compound	symmetry	system	measured	theory	remark	result
WRu₅ intermetallic	P-62m	-	-	PET-OMAD-S (machine-learned potential)	-	bulk modulus 320 GPa
D019 MoIr₃	-	+2.4% (11-20) biaxial strain	unstrained MoIr3 (P63/mmc): volume 14.29 Å³/atom (diffraction)	HSE06 hybrid DFT	-	volume 14.6 Å³/atom
BaSrZnGe (barium strontium zinc germanide)	Amm2	constrained to the BaSrSnGe lattice	-	HSE06 hybrid DFT	-	calculated band gap 0.00 eV
SrMgAl intermetallic	P4/nmm	-	-	GGA-PBEsol	-	formation energy -0.14 eV/atom
Ga₄PSb₃	Cm	-0.8% (001) biaxial strain	-	r2SCAN meta-GGA	-	volume 26.3 Å³/atom
V₆CN₅	P-3m1	-	-	PET-OMat-S (machine-learned potential)	-	lowest optical phonon at the zone centre (negative if imaginary) 105.0 cm⁻¹
MgBe2Te3	Cc	-	-	GGA-PBEsol	-	calculated band gap 1.91 eV
MgZn₃Se₃Te	P3m1	+0.5% (11-20) biaxial strain	-	GGA-PBEsol	-	volume 24.8 Å³/atom
Sn₃Si₂Ge₂C₃	Cm	-	-	SG4	-	volume 16.8 Å³/atom
InGa3P2As2	R3m	+3.38% shear strain between [0001] and [1-100]	-	HSE06 hybrid DFT	without LO-TO splitting	highest zone-center phonon frequency 368 cm-1
Ga₂CO	P-4m2	-	-	GGA-PBEsol	-	elastic constant C13 113.7 GPa; elastic constant C33 176.4 GPa; elastic constant C44 113.1 GPa; Poisson's ratio (Hill average) 0.260; longitudinal speed of sound in a polycrystal 6.785 km/s; transverse speed of sound in a polycrystal 3.862 km/s
TaBTe	R-3m	-	-	HSE06+D3(BJ)	-	bulk modulus 114 GPa
NaLi₃Se₂ (sodium lithium selenide)	P-4m2	-	-	r2SCAN meta-GGA	-	density 2.798 g/cm³; mean distance to the nearest neighbour 2.668 Å; lattice constant a 4.392 Å; lattice constant c 6.206 Å; mean distance from the Se site to its 8 nearest neighbours 2.690 Å
Nb3Au2	I4/mmm	-1.2% biaxial strain in the (001) plane	-	r2SCAN meta-GGA	-	lowest optical phonon at the zone centre (negative if imaginary) 92.30 cm⁻¹
MgAg₂SnS₄ (magnesium silver tin sulfide)	P-42m	-3% equibiaxial strain in (001), other strain components zero	-	r2SCAN meta-GGA	-	lowest optical phonon at the zone centre (negative if imaginary) 12.00 cm⁻¹
discandium carbide	I4₁/amd	constrained to the Sc₂O lattice	-	r²SCAN+D3(BJ)-ATM	-	density of states within about 0.2 eV of the Fermi level 0.548 states/eV per atom
Ba₂BN₂H	R-3m	-	-	DFT-LDA	-	mean electron effective mass 0.83 m_e
LaTiAs₂ (lanthanum titanium arsenide)	R-3m	-	-	GGA-PBEsol	-	phonon-limited resistivity at 300 K 33.8 μΩ cm
LaCuZn₂ intermetallic	R3m	-	-	GGA-PBEsol	-	formation energy -0.23 eV/atom
LaRuIrB2	I-4m2	-	-	mBEEF	-	density of states within about 0.2 eV of the Fermi level 0.243 states/eV per atom
TaNb₃Mo₃Al intermetallic	R3	-	-	optB86b-vdW	-	calculated band gap 0.00 eV
NbCoNiAl intermetallic	F-43m	+2% [111] uniaxial strain	-	HSE06 hybrid DFT	doubtful	volume 13.5 Å³/atom
Be₂ZnHgS₄ (beryllium zinc mercury sulfide)	P-42m	-	-	GGA-PBEsol	-	elastic constant C13 66.33 GPa; elastic constant C33 123.0 GPa; elastic constant C44 46.29 GPa; Poisson's ratio (Hill average) 0.306; longitudinal speed of sound in a polycrystal 5.207 km/s; transverse speed of sound in a polycrystal 2.752 km/s
Rb3K3OS2	Fmm2	-	-	r²SCAN+D3(BJ)-ATM	without LO-TO splitting	highest zone-center phonon frequency 372 cm-1